With hybrid DFT (HSE06), we obtain for MgWRh2 (P4/mmm) (remark: doubtful: it includes the strain energy of another functional's geometry) an enthalpy of formation of -0.41 eV atom⁻¹.
Calculations on trigonal Ta2CN(11-20) surface (No. 156) (6.5 Å film) with PET-MAD-S 1.6 (machine-learned potential) yield an E_surf of 1.91 J m-2.
Calculations on neutral O_i in orthorhombic IrCo3Si2 (No. 26) (24-atom cell, from the pure elements) with r²SCAN+rVV10 (remark: doubtful: it includes the strain energy of another functional's geometry) yield a defect formation energy of 1.89 eV.
Calculations on RbGeSbBr6 (P312) with DFT (r2SCAN) yield a calculated band-gap energy of 2.94 eV.
When bulk SrRu2O6 (P-31m) is measured, the band gap is 0.4 eV (single crystal, 10 K, Ru L3 RIXS). With hybrid DFT (HSE06), we obtain for trigonal SrRu2O6(10-11) surface (No. 162) (13.5 Å film) a calculated band-gap energy of 0.00 eV.
With hybrid DFT (HSE06), we obtain for tetragonal Pd3AuZn4(110) surface (No. 123) (6.1 Å film) (remark: doubtful: it includes the strain energy of another functional's geometry) an E_surf of 1.18 J m-2.
Calculations on S_O in monoclinic EuMoO4 (No. 15) (1 in 16) with TASK yield a net magnetic moment of the simulation cell (spin only) of 28 μB and a maximum site-projected spin moment of 6.360 μB.
Calculations on tetragonal KTlSe2 (No. 140) with DFT-PBEsol yield a calculated largest spacing between adjacent energy levels near the Fermi level of 1.020 eV and a calculated ε(lowest unoccupied) − ε(highest occupied) of 1.020 eV.
Calculations on a film with its surfaces parallel to the (101) planes of RbIF (about 8 Å thick (on the ordered crystal's own axes), with K for the outermost Rb) with hybrid DFT (HSE06) yield a calculated band-gap energy of 2.60 eV.
Calculations on monoclinic LaYCu2S2Te2 (No. 7) with vdW-DF3-opt1 yield an enthalpy of formation of -1.32 eV atom⁻¹.
Calculations on tetragonal Cu3Sn(100) surface (No. 139) (5.7 Å film) with r²SCAN+SOC yield an E_surf of 1.17 J m-2.
Calculations on Fe3Pt4Cu (P4/mmm) with DFT-PBEsol yield an incompressibility of 229 GPa.
Calculations on a film with its surfaces parallel to the (100) planes of SrMg2PtGa (about 9 Å thick) with HISS yield a calculated band-gap energy of 0.00 eV.
Calculations on Sn substituting for Ga in Ca5GaGe2 (I4/mcm) (1 in 4) with DFT (LDA) (remark: doubtful: the average over energy may be far from the value at the Fermi level itself, and can even change the other way) yield an electronic density of states near the Fermi level (within about 0.4 eV) of 0.591 states/eV per atom.
Calculations on cubic Mg2AuAg(110) surface (No. 225) (18.5 Å film) with r²SCAN+SOC yield a vacuum work function of 4.12 eV.
Calculations on tetragonal Pt5InGe (No. 123) with HISS yield an electronic density of states near the Fermi level (within about 0.4 eV) of 0.300 states/eV per atom.
Calculations on hexagonal BaAgBi(11-20) surface (No. 187) (4.9 Å film) with DFT (r2SCAN) yield a mean distance to the closest neighbouring atom of 2.965 Å, an extent of the slab's atomic coordinates along the surface normal of 2.576 Å and a minimum interatomic distance of 2.757 Å.
Calculations on Sn substituting for Ta in TaZnAl2 (P4/mmm) (1 in 8) with PET-OMat-S (machine-learned potential) yield a ΔE_sub of 2.00 eV.
With DFT (r2SCAN), we obtain for neutral Pd_Au in tetragonal Pd6AuZn (No. 123) (32-atom cell) an electronic density of states near the Fermi level (within about 0.4 eV) of 0.945 states/eV per atom.
With hybrid DFT (HSE06), we obtain for monoclinic Ca3PdCu(010) surface (No. 11) (6.3 Å film) an electronic density of states near the Fermi level (within about 0.2 eV) of 0.497 states/eV per atom.
With DFT (r2SCAN), we obtain for Pb_Sn in cubic Nb6IrSn (No. 200) (1 in 4) a ΔE_sub of 1.13 eV.
Calculations on trigonal Zr6FeSb2 (No. 157) with r²SCAN+SOC yield an electronic density of states near the Fermi level (within about 0.4 eV) of 0.911 states/eV per atom.
Calculations on a neutral Si-on-Cd antisite (site 1 of 2) in Cd4GeSiO8 (P2/m) (28-atom cell, from the pure elements) with MACE-MPA-0 (machine-learned potential) yield a defect formation energy of -1.28 eV.
With DFT (r2SCAN), we obtain for TiAl3-type Pd3In (I4/mmm) an electronic density of states near the Fermi level (within about 0.4 eV) of 0.506 states/eV per atom.
Calculations on tetragonal Sc4PS4(110) surface (No. 87) (5.8 Å film) with hybrid DFT (HSE06) yield a vacuum work function of 3.53 eV.
Calculations on orthorhombic V2TaNbO8(010) surface (No. 71) (9.8 Å film) with hybrid DFT (HSE06) yield a total magnetic moment per atom of 0.33 μ_B/atom.
Calculations on Zn4STe2Se (Pm) with DFT-PBEsol yield a hole conductivity effective mass (directional harmonic mean) of 0.223 m0, a median energy of optical transitions of 4.793 eV and an energy of mixing ΔE_mix (reference states: Zn4STe3 and Zn4SSe3, both in space group R3m) of 8.956 meV per atom.
With MACE-MPA-0+D3(BJ) (machine-learned potential), we obtain for rhombohedral MgCd4Te5 (No. 160) a c44 of 9.18 GPa, a Voigt-Reuss-Hill Poisson ratio ν_VRH of 0.372, a longitudinal wave velocity of the polycrystalline aggregate of 3.147 km s⁻¹, a transverse wave speed c_T in a polycrystalline solid of 1.421 km s⁻¹ and an elastic Debye temperature θ_D of 146.3 K.
With DFT-PBEsol, we obtain for tetragonal Ti2IrCo2PtAl2 (No. 115) a unit-cell parameter a of 4.218 Å and a lattice parameter c of 6.026 Å.
With HISS, we obtain for tetragonal YZr4Ru5(101) surface (No. 123) (9.6 Å film) an electronic density of states near the Fermi level (within about 0.2 eV) of 0.255 states/eV per atom.
Calculations on the (100) surface of Al3PAsSb (C2221) (8.7 Å film) with DFT-PBEsol yield a calculated band-gap energy of 0.00 eV.
Calculations on tetragonal Mg3TaPd4(110) surface (No. 123) (8.3 Å film) with DFT (r2SCAN) yield an E_surf of 1.51 J m-2.